DFT (PBEsol) predicts that monoclinic SbInS$_{3}$ (space group P2$_{1}$/m) has an ε$_{s}$ of 47.5. DFT (PBEsol) predicts that rhombohedral Ga$_{4}$HgP$_{4}$Te (space group R3m) (-3.6% biaxial (0001) strain at constant perpendicular cell length) (remark: without LO-TO splitting) has a highest optical phonon frequency at Γ of 389 cm-1. DFT (r2SCAN) gives KTaO3 (space group Pm-3m) a lattice constant a of 3.996 angstrom, a density of 6.976 g/cc, a mean nearest-neighbour distance of 2.163 angstrom, a minimum distance from O to its nearest neighbors of 1.998 angstrom and a maximum distance from O to its first-shell neighbors of 1.998 angstrom. In experiments on it, a = 3.989 Å (perovskite, cubic or pseudocubic cell) and the density is 7.012 g/cm³ (cubic perovskite). LDA+U predicts that tetragonal Al$_{2}$CuAsTe$_{2}$ (space group I-4m2) has a K$_{0}$ of 65 GPa. hybrid DFT (HSE06) gives tetragonal Ga$_{2}$CdSe$_{4}$ (space group P-42m) (in the ZnGa$_{2}$Se$_{4}$ lattice) a softest optical mode frequency at q = 0 (negative if unstable) of 59.38 cm-1. TM predicts that 3C-AlN (uniaxial [110] strain of -3%, laterally clamped) has an elastic strain energy of 12.91 meV atom⁻¹ and a stress along the uniaxial loading direction (positive for tension) of -13.34 GPa. hybrid DFT (HSE06) predicts that orthorhombic Pt$_{2}$Ta (space group Immm) has a mean atomic volume of 15.7 Å^3/atom. As measured, Pt2Ta (Cmcm) has a volume of 15.90 Å³/atom (diffraction). r2SCAN+SOC predicts that LaAuGa2 (space group R-3m) (+3% biaxial strain in the (0001) plane) has an electronic density of states near the Fermi level (within about 0.2 eV) of 0.403 states/eV per atom, an average v$_{F}$ of 5.849 10⁵ m/s, an elastic strain energy of 19.50 meV atom⁻¹ and an average in-plane stress (tensile positive) of 4.680 GPa. DFT (LDA) predicts that MgNi3S4 (space group P-43m) (+4.5% shear strain between [001] and [110]) has a calculated E$_{g}$ of 0.00 eV. rVV10 gives tetragonal Mo$_{2}$Ge (space group I4/mmm) an electronic density of states near the Fermi level (within about 0.2 eV) of 0.707 states/eV per atom and an average v$_{F}$ of 4.241 10⁵ m/s. MACE-MPA-0 (machine-learned potential) gives orthorhombic ordered Sn$_{1.5}$Si$_{1.5}$Pb (space group Amm2) an elastic Debye temperature θ$_{D}$ of 134.8 K. DFT (r2SCAN) predicts that Li2YO6I (space group R-3) (at 8 GPa) has an ε$_{s}$ of 11.8. hybrid DFT (HSE06) gives NiSiGe (space group Pmn21) (remark: without LO-TO splitting) a highest optical phonon frequency at Γ of 388 cm-1. PET-MAD-S 1.6 (machine-learned potential) predicts that orthorhombic CaFr$_{2}$Te$_{2}$ (space group Ibam) has an E$_{f}$ of -1.40 eV atom⁻¹. HSE12s gives cubic SnCuPdZr (space group F-43m) a K$_{0}$ of 141 GPa. rev-vdW-DF2 gives orthorhombic AuIn$_{4}$Sb$_{2}$As$_{3}$ (space group Imm2) an electronic density of states near the Fermi level (within about 0.4 eV) of 0.423 states/eV per atom and an energy of mixing ΔE$_{mix}$ (reference states: In$_{4}$AuSb$_{5}$ and In$_{4}$AuAs$_{5}$, both in space group Imm2) of 2.249 meV atom⁻¹. hybrid DFT (HSE06) predicts that trigonal AlTaTiC (space group P-3m1) (remark: doubtful: it includes the strain energy of another functional's geometry) has an E$_{f}$ of -0.77 eV atom⁻¹. optB86b-vdW+SOC gives monoclinic MnAgO$_{2}$ (space group C2/m) (remark: not the ground state) an electronic density of states near the Fermi level (within about 0.2 eV) of 0.112 states/eV per atom, a maximum atom-resolved spin moment of 3.601 μ_B and a largest orbital moment magnitude on any atom of 0.005 μ_B. DFT (r2SCAN) gives rhombohedral Co$_{4}$Fe (space group R-3m) a mean atomic volume of 11.0 Å^3/atom. PET-OMat-S (machine-learned potential) predicts that orthorhombic GaSc$_{2}$YN$_{4}$ (space group Cmmm) (biaxially strained by -1.6% in the (001) plane) (remark: without LO-TO splitting) has a highest optical phonon frequency at Γ of 615 cm-1. DFT (PBEsol) predicts that Cu2SiSe3 (space group Cmc21) has a softest optical mode frequency at q = 0 (negative if unstable) of 47.57 cm-1. MACE-MPA-0 (machine-learned potential) predicts that tetragonal ZnRhPtTi (space group I-4m2) has a stiffness matrix element C44 of 90.19 GPa, a Poisson's ratio (Voigt–Reuss–Hill average) of 0.324, a longitudinal acoustic velocity (polycrystalline average) of 5.065 km/s, a S-wave velocity of the polycrystalline material of 2.583 km/s and an elastic Debye temperature θ$_{D}$ of 352.2 K. DFT (PBEsol) gives Pt7Ni2 (space group P-31m) (at 5 GPa) an electronic density of states near the Fermi level (within about 0.2 eV) of 1.566 states/eV per atom and a maximum atom-resolved spin moment of 0.848 μ_B. HISS+SOC predicts that C40 NbSi$_{2}$ has an electronic density of states near the Fermi level (within about 0.2 eV) of 0.276 states/eV per atom. DFT (r2SCAN) predicts that cubic NiCu$_{3}$Ru$_{4}$P$_{4}$ (space group P-43m) (in the Ru$_{4}$NiPd$_{3}$P$_{4}$ lattice) has a mean nearest-neighbour distance of 2.370 angstrom and a mean distance d$_{avg}$ of the 4 nearest atoms from the Cu site of 2.403 angstrom. DFT (r2SCAN) predicts that TaW3Mo2 (space group Cmm2) has a mean atomic volume of 16.1 Å^3/atom. r2SCAN+rVV10 gives monoclinic Ni$_{2}$Zr$_{6}$ON (space group C2/m) a mean atomic volume of 16.0 Å^3/atom. PET-OMat-S (machine-learned potential) gives W3VC4 (space group Pmm2) a mean atomic volume of 10.3 Å^3/atom. Stillinger-Weber (force field) gives Cd2HgSTe2 (space group Cm) a K$_{0}$ of 47 GPa. PET-OMAD-S (machine-learned potential) gives rhombohedral CuBeAs (space group R-3m) a mean atomic volume of 13.8 Å^3/atom. r2SCAN-L predicts that cubic ordered Cd$_{0.25}$Zn$_{0.75}$Se (space group P-43m) has a mean atomic volume of 24.4 Å^3/atom. DFT (r2SCAN) gives tetragonal RhTi$_{2}$ (space group I4/mmm) ([001] axis strained uniaxially by -1%) an electronic density of states near the Fermi level (within about 0.2 eV) of 0.439 states/eV per atom, an average v$_{F}$ of 4.242 10⁵ m/s, an elastic strain energy of 0.887 meV atom⁻¹ and a stress along the uniaxial loading direction (positive for tension) of -1.910 GPa.